Benchmark for C2H9Cl2N5 (P21/c)

Volume
- calculated, r2SCAN+rVV10: 9.56 Å³/atom
- experiment: 9.96 Å³/atom (298 K, diffraction)